{"compound": "palladium silicide Pd6Si", "space_group": "P4/mmm", "method": "r2SCAN", "atomic volume [Å3/atom]": 15}
{"compound": "Cu2AlIn5P4S4", "space_group": "I-42m", "method": "PBEsol", "atomic volume [Å3/atom]": 22}
{"compound": "C52H32N6", "space_group": "P-1", "system": "at 0.5 GPa", "method": "HSE06+D3", "atomic volume [Å3/atom]": 10, "lab value": "C52H32N6 (P-1) at ambient pressure: volume = 10.63 Å³/atom (295 K, diffraction)"}
{"compound": "chromium cobalt germanide CrCo2Ge", "space_group": "Fm-3m", "system": "(110) biaxial strain, ε = -1.5%", "method": "PBEsol", "atomic volume [Å3/atom]": 11}
{"compound": "Fe-Co-Ga compound Fe2Co3Ga", "space_group": "P-3m1", "system": "(0001) biaxial strain, ε = +2%", "method": "PBEsol", "atomic volume [Å3/atom]": 11}
{"compound": "PbBPO5", "space_group": "P3121", "method": "r2SCAN", "atomic volume [Å3/atom]": 12, "lab value": "volume = 11.55 Å³/atom (diffraction)"}
{"compound": "Ti-V-In compound Ti4VIn3", "space_group": "I4/mmm", "system": "+2% [100] uniaxial strain", "method": "PBEsol", "atomic volume [Å3/atom]": 18}
{"compound": "Ru-Ag-Co compound Ru3AgCo3", "space_group": "R3m", "method": "PBEsol", "atomic volume [Å3/atom]": 13}
{"compound": "Sr2Rh2GeSi", "space_group": "P4mm", "system": "(001) biaxial strain, ε = -1%", "method": "PBEsol", "atomic volume [Å3/atom]": 24}
{"compound": "indium gallium thallium selenide InGa3Tl4Se8", "space_group": "P3m1", "system": "(0001) biaxial strain, ε = +0.5%", "method": "optPBE-vdW", "atomic volume [Å3/atom]": 30}
{"compound": "indium telluride In2Te", "space_group": "Cm", "method": "PBEsol", "atomic volume [Å3/atom]": 29}
{"compound": "Ti4GaC2O", "space_group": "P-6m2", "method": "HISS", "atomic volume [Å3/atom]": 11}